Calculated properties

[AM05] ZnTe, film with its surfaces parallel to the (10-10) planes, with a thickness of about 7 Å: IP = 5.16 eV
[PBE+D3(BJ)] wurtzite InP [P63mc], (10-10) surface, 14.6 Å film: IP = 5.09 eV; vs experimental value: InP (F-43m): ionisation energy = 5.85 eV
[PBE+D3] InGaN2 [Pmc21], (010) surface, 17.5 Å film: IP = 5.12 eV
[r2SCAN+D3(BJ)] MoW2S5Se, neutral S vacancy (V_S) (site 3 of 5) in a sheet, supercell of 27 atoms (remark: doubtful): IP = 5.80 eV
[DFT-PBEsol] wurtzite ZnS [P63mc], (11-20) surface, 3.8 Å film: IP = 6.37 eV; vs experimental value: ZnS (phase not stated): ionisation energy = 7.5 eV (photothreshold)
[PBE0@PBE] zinc-blende AlP [#216], (110) surface, film 5.8 angstroms in thickness: IP = 6.42 eV
[HSE06@PBE] GaLiS2 [#160], (11-20) surface, film 5.4 angstroms in thickness: IP = 6.83 eV
[DFT (LDA)] 1T-SnSSe, 2D sheet, 1-layer-thick film (remark: doubtful): IP = 6.19 eV
[WC] Ga2InN3 [#36], (100) surface, film 14.9 angstroms in thickness: IP = 6.04 eV
[DFT-PBE] GaS, sheet: IP = 6.27 eV
[r2SCAN+rVV10] In6P3SbAs2 [P31m], (10-10) surface, 6.4 Å film: IP = 5.40 eV
[DFT-r2SCAN] hexagonal La2O3 [P-3m1], (11-20) surface, 9.8 Å film: IP = 4.01 eV
[DFT (LDA)] rock-salt MgSe, (001) surface, film 10.9 angstroms in thickness: IP = 5.54 eV
[DFT-PBEsol] AlGaIn2As4 [#8], (010) surface, film 4.2 angstroms in thickness: IP = 5.27 eV
[PBE+D3(BJ)] BiSb3SeTe5 [#8], 2D sheet, 3L (remark: doubtful): IP = 4.49 eV
[DFT-PBEsol] SnGeSSe [#26], (110) surface, film 8.8 angstroms in thickness: IP = 4.94 eV
[DFT-PBE] Ge [#96], (001) surface, hydrogen-terminated film, 8.8 Å thick: IP = 5.11 eV
[DFT-r2SCAN] As, sheet (remark: doubtful: the cell's symmetry or starting geometry may have kept it from a lower structure): IP = 4.25 eV
[HSE06@PBE] coccinite (HgI2), 2D sheet, 2L: IP = 6.60 eV
[DFT (LDA)] ZnGeBr6 [#146], 2D sheet, 5L (remark: doubtful): IP = 7.10 eV
[DFT-PBEsol] AlB4As5 [#160], (11-20) surface, film 3.5 angstroms in thickness: IP = 5.50 eV
[HSE06@PBE] beta-Ge3N4, (0001) surface, film 6.2 angstroms in thickness: IP = 7.06 eV
[PBE+D3(BJ)] 1T-SnSe2 [#164], 2D sheet, 2L: IP = 5.93 eV
[HSE06@PBE] Rb3BrI2 [P4/mmm], (110) surface, 9.1 Å film: IP = 5.71 eV
[DFT-PBEsol] SnPbOF2 [#59], (100) surface, film 15.9 angstroms in thickness: IP = 5.91 eV
[HSE06@PBE] Ta2O5 [#59], (010) surface, film 6.5 angstroms in thickness: IP = 6.82 eV
[DFT-PBE] rhombohedral GeSe, 2D sheet, 1-layer-thick film (remark: doubtful): IP = 5.63 eV; vs experimental value: GeSe (orthorhombic (GeS-type, Pnma)): ionisation energy = 5.47 eV (photoemission)
[HSE06@PBE] Ga2AlN3 [P3m1], (11-20) surface, 7.9 Å film: IP = 6.52 eV
[DFT-PBEsol] Al5P3As2, film with its surfaces parallel to the (100) planes, ~8 Å slab cut parallel to the {110} planes of the cubic parent structure: IP = 5.61 eV
[HSEsol] MoO2Br2, Cl incorporated on the O sublattice (Cl_O) (site 2 of 2) in a sheet, 25% Cl-doped: IP = 6.74 eV
[PW91] Zn5S4Se [#160], (11-20) surface, film 5.8 angstroms in thickness: IP = 6.05 eV
[revPBE+D3(BJ)] ilmenite-type SnMgO3 [#148], (0001) surface, film 4.7 angstroms in thickness: IP = 5.66 eV